First-principles data

| Crystal | Symmetry | Case | Theory | Remark | Result | lab value |
|---|---|---|---|---|---|---|
| Ge2NiCl6 | P-3 | - | HSE06 | - | magnetization M 0.22 μB/atom | - |
| MnSe2 | P63/mmc | - | SCAN | not the ground state; doubtful | mean density of states in a window of roughly ±0.2 eV centred on EF 0.310 states/eV per atom | - |
| CdSnSe2 | P4/mmm, #123 | - | LDA | - | atomic volume 23.4 Å^3/atom | - |
| Sn4SiGe5 | Imm2 | - | r²SCAN | - | mass density 5.291 g/cm3; average nearest-neighbor distance ⟨dNN⟩ 2.565 Å; unit-cell parameter a 4.236 Å; lattice parameter b 4.249 Å; lattice parameter c 30.20 Å; avg. distance from Si to its 4 NNs 2.485 Å | - |
| arsenic triselenide | C2/m, #12 | -0.5% uniaxial strain along [010] | r2SCAN+D3(BJ) | - | unit-cell parameter a 13.66 Å; lattice parameter b 3.712 Å; lattice parameter c 9.513 Å; mass density 5.344 g/cm3; average nearest-neighbor distance ⟨dNN⟩ 2.478 Å; smallest first-neighbour distance of arsenic 2.415 Å | As2Se3 (C2/m): a = 13.37, b = 3.73, c = 9.31 Å (powder, diffraction, on the paper's own axes); unstrained As2Se3 (amorphous): density = 4.62 g/cm³ (bulk glass) |
| SiSn | P63mc, #186 | - | GFN1-xTB (tight binding) | without LO-TO splitting | maximum zone-center phonon frequency (no LO-TO splitting) 358 1/cm | - |
| In3Al2N5 | Imm2, #44 | - | r²SCAN | - | ΔEf -0.65 eV/atom | - |
| InGaAs2 | Pmc21 | - | PET-MAD-S 1.6 (machine-learned potential) | - | atomic volume 25.6 Å^3/atom | - |
| ScZn2 | P6/mmm, #191 | - | OFR2 | - | atomic volume 16.7 Å^3/atom | - |
| LaHf3 | Cmmm, #65 | - | BEEF-vdW | - | mean density of states in a window of roughly ±0.2 eV centred on EF 1.370 states/eV per atom; average band velocity magnitude at EF 3.424 10⁵ m/s | - |
| Al5N2P2Sb | R3m, #160 | +1.5% uniaxial strain along [11-20] | GGA-PBEsol | - | atomic volume 17.2 Å^3/atom | - |
| InCdBiBr6 | P312, #149 | - | GGA-PBEsol | - | C33 15.61 GPa; C44 6.77 GPa; ω_max(Γ) of the simulation cell 149.8 1/cm; Voigt-Reuss-Hill Poisson ratio ν_VRH 0.354; polycrystalline longitudinal sound velocity 2.193 km/s; transverse acoustic velocity vT in polycrystalline form 1.043 km/s | - |
| RbGaGeBr6 | P312, #149 | - | GGA-PBEsol | - | average electron effective mass 0.83 m_e | - |
| K3Ag2AuF6 | C2/m, #12 | - | r²SCAN | - | mass density 4.224 g/cm3; average nearest-neighbor distance ⟨dNN⟩ 2.162 Å; lattice parameter b 11.30 Å; lattice parameter c 7.211 Å; β angle of the conventional unit cell 107.7 deg; mean distance d_avg of the 6 nearest atoms from the K site 2.591 Å | - |
| NbVFe | Imma, #74 | +2.4% biaxial strain in the (010) plane | GGA-PBEsol | - | frequency of the lowest Γ-point optical mode (negative values denote imaginary frequencies) 113.8 1/cm | - |
| Sr3YO | Pm-3m, #221 | - | LDA | - | mean density of states in a window of roughly ±0.2 eV centred on EF 0.938 states/eV per atom; shear modulus (VRH average) 17.46 GPa; isotropic Young's modulus in the Voigt–Reuss–Hill (VRH) scheme 45.11 GPa; C11 45.89 GPa; C12 31.16 GPa; C44 30.73 GPa | - |
| Hg3Zn3SeTe5 | P3m1, #156 | - | r²SCAN | - | ΔEf -0.36 eV/atom | - |
| Sn3S2SeTe3 | R3, #146 | - | HISS | - | mean density of states in a window of roughly ±0.2 eV centred on EF 0.168 states/eV per atom | - |
| Zr2PbGeS6Se2 | Cm, #8 | - | PET-MAD-S 1.6+D3(BJ) (machine-learned potential) | without LO-TO splitting | maximum zone-center phonon frequency (no LO-TO splitting) 525 1/cm | - |
| BeZn3S4 | P-43m, #215 | - | GGA-PBEsol | - | frequency of the lowest Γ-point optical mode (negative values denote imaginary frequencies) 92.35 1/cm; average high-frequency dielectric constant 5.909; static refractive index n(0) averaged over directions 2.431; linear birefringence (e-ray index minus o-ray index) 0.000 | - |
| NbRh5 | Cmmm, #65 | - | PET-OMAD-S (machine-learned potential) | - | ΔEf -0.34 eV/atom | - |
| Cu2HgGeTe2SSe | Cm, #8 | - | GGA-PBEsol | - | mean density of states in a window of roughly ±0.2 eV centred on EF 0.099 states/eV per atom | - |
| Hg5S3Te2 | Imm2, #44 | - | BEEF-vdW | - | ΔEf -0.03 eV/atom | - |
| CsRbAg2Te2 | P-3m1, #164 | on the lattice of CsKAg2Te2 | HSE06 | - | computed lowest direct band-gap energy E_dir 1.415 eV | - |
| 3R-niobium disulfide | - | +0.5% biaxial strain in the (0001) plane | HSE06+D3(BJ) | - | mean density of states in a window of roughly ±0.2 eV centred on EF 0.715 states/eV per atom; average band velocity magnitude at EF 2.937 10⁵ m/s; energy difference ΔE with respect to the unstrained lattice 0.691 meV per atom; mean in-plane stress (negative in compression) 1.365 GPa | - |
| WReS4 | P-6m2, #187 | - | HSE06+D3(BJ) | doubtful: the run may have ended in a false, metastable or unconverged electronic or spin state | frequency of the lowest Γ-point optical mode (negative values denote imaginary frequencies) 36.12 1/cm | - |
| SrSnN | P4/nmm, #129 | - | HSE06 | - | atomic volume 21.0 Å^3/atom | - |
| WGeSi | F222, #22 | - | HSE06 | - | computed E_gap 0.00 eV | - |
| Al2BNP2 | Cm | - | PET-MAD-S 1.6 (machine-learned potential) | - | atomic volume 13.9 Å^3/atom | - |
| Pt5S3Se5Te2 | P3m1, #156 | - | BEEF-vdW | - | mean density of states in a window of roughly ±0.4 eV centred on EF 0.234 states/eV per atom | - |
| silver aluminate | Pna21, #33 | +1.2% shear strain between [001] and [010] | r2SCAN+D4 | - | average high-frequency dielectric constant 3.855; static refractive index n(0) averaged over directions 1.963 | - |
| zinc-blende AlAs | F-43m | -0.75% biaxial strain in the (001) plane | GFN1-xTB (tight binding) | - | atomic volume 21.6 Å^3/atom | unstrained AlAs (F-43m): volume = 22.67 Å³/atom (diffraction) |